Simulation summary

Within TM, In2SnS5 (space group P1) is found to have a theoretical smallest direct gap of 1.731 eV. Within HSE, Sb4N6O (space group Pnnm) is found to have a density of 4.155 g/cm³, a mean distance to the nearest neighbour of 1.923 Å, a lattice constant a of 7.027 Å, a lattice constant b of 8.109 Å, a lattice constant c of 8.236 Å and a mean distance from the Sb site to its 4 nearest neighbours of 1.947 Å. C4H7I2NS2 (space group Cc) (at 10 GPa) was studied in MS-PBEl, where its theoretical band gap equals 2.5 eV. La2Rh2SiGeN2 (space group Imma) was studied in PBEsol+DMFT, where its largest lasting moment of a d shell in the paramagnet equals 0.011 μB, its largest instantaneous moment of a d shell equals 1.168 μB and its mass enhancement of the quasiparticles equals 1.029. Within BLYP, Fe5Pt2PdNi2 (space group P4/mmm) (+2.4% biaxial strain in the (100) plane) is found to have a density of states within about 0.2 eV of the Fermi level of 0.703 states/eV per atom, a spin polarisation near the Fermi level of -53.98 % and a largest spin moment on one atom of 2.820 μB. Fe3CoNi8 (space group Cmmm) (+1.5% biaxial strain in the (001) plane) was studied in PET-OMat-S (machine-learned potential), where its volume equals 11 Å³/atom. Cd3SbBr3 (space group Pm) was studied in GGA-PBEsol, where its bulk modulus equals 11 GPa. LaCmBr3Cl3 (space group P-6) was studied in r²SCAN50, where its theoretical band gap equals 7.7 eV. MoP (molybdenum monophosphide) (space group P63/mmc) was studied in PBEsol+DMFT, where its largest lasting moment of a d shell in the paramagnet equals 0.064 μB, its largest instantaneous moment of a d shell equals 1.719 μB and its mass enhancement of the quasiparticles equals 1.114. Within HSE, Zr3HfCN3 (space group P4/mmm) is found to have a volume of 12 Å³/atom. cubic perovskite BaNbO3 (space group Pm-3m) was studied in RPA@r²SCAN, where its formation energy equals -3.1 eV/atom. A nanosheet of Ge2SeTe (+1.5% uniaxial strain along a shortest lattice vector) was studied in evGW0@r²SCAN, where its theoretical smallest direct gap equals 1.171 eV. Within HSE, BaSrTi2O6 (space group R3m) (remark: doubtful) is found to have a hole mass (harmonic mean over directions) of 1.132 m_e. Ti2Se3 (space group R-3m) was studied in r²SCAN+rVV10, where its density equals 5.388 g/cm³, its mean distance to the nearest neighbour equals 2.559 Å, its lattice constant a equals 3.622 Å, its lattice constant c equals 27.07 Å and its mean distance from the Ti site to its 6 nearest neighbours equals 2.573 Å. Within rev-vdW-DF2, Zr2BC (space group Cmcm) (remark: doubtful: it includes the strain energy of another functional's geometry) is found to have a formation energy of -0.9 eV/atom. Within GGA-PBEsol, Sr2Pt3LiSb4 (space group P-4m2) is found to have a formation energy of -0.8 eV/atom. La2Pt3Cd3 (space group Amm2) was studied in r²SCAN, where its density of states within about 0.2 eV of the Fermi level equals 0.552 states/eV per atom. Within WC, CsH (space group Pm-3m) (+2% biaxial strain in the (111) plane) is found to have a hole mass (harmonic mean over directions) of 0.420 m_e. In2AlGaS4 (space group P1) (on the lattice of In2AlGaSe4) was studied in HSE, where its theoretical smallest direct gap equals 1.868 eV and its median energy of the optical transitions equals 4.563 eV. Within GGA-PBEsol, MgCd2Sc6Pb3 (space group C2/m) is found to have a volume of 22 Å³/atom. Within rVV10, CO2 (space group Pbcn) (-2.25% biaxial strain in the (100) plane) is found to have a hole mass (harmonic mean over directions) of 2.779 m_e, an energy relative to the unstrained cell of 0.951 meV/atom and a mean in-plane stress, positive in tension of -0.505 GPa. As measured, Au2Pb (Fd-3m) has a volume of 20.75 Å³/atom (diffraction). Within BLYP, Au2Pb (space group Fm-3m) is found to have a volume of 29 Å³/atom. Within r²SCAN, HfSiC2 (space group R3m) (+1.5% uniaxial strain along [0001]) is found to have an onset of strong absorption (10 per μm) of 2.015 eV, a reflectance at 589 nm of 35.22 %, a refractive index at 589 nm of 3.823, an extinction coefficient at 589 nm of 0.589, a refractive index at 193 nm of 2.709 and an extinction coefficient at 193 nm of 2.020. NiTa2Cl12 (space group P-1) was studied in HSE, where its theoretical band gap equals 3.5 eV. La4SSe5 (space group Immm) was studied in GGA-PBEsol, where its theoretical band gap equals 0.5 eV. Sc4CSeS2 (space group Imma) (Imma order with 46% unlike pairs) was studied in GGA-PBEsol, where its density of states within about 0.4 eV of the Fermi level equals 0.324 states/eV per atom and its energy relative to the Cmmm order equals 62.50 meV/atom. Within GGA-PBEsol, TiNbPt14 (space group P-1) is found to have a volume of 15 Å³/atom. Within HSE, BaZn2Si (space group Cmcm) is found to have a bulk modulus of 47 GPa. In experiments on unstrained BaCu2O2 (I41/amd), a = 5.722, c = 10.064 Å (diffraction). Within r²SCAN, BaCu2O2 (space group I41/amd) (+2% biaxial strain in the (001) plane) is found to have a lattice constant a of 5.840 Å, a density of 5.834 g/cm³, a mean distance to the nearest neighbour of 1.987 Å, a longest distance from Ba to its first shell of neighbours of 2.923 Å and a strain normal to the (001) plane of -1.636 %. Within DFT-LDA, NbSn2 (space group Fddd) (at 3 GPa) is found to have a density of states within about 0.4 eV of the Fermi level of 0.524 states/eV per atom. PtCo2Pd (space group P3m1) was studied in HSEsol, where its theoretical band gap equals 0.0 eV. Within optB88-vdW, CaPb2Te3 (space group I4/mmm) (remark: doubtful) is found to have a hole mass (harmonic mean over directions) of 0.242 m_e.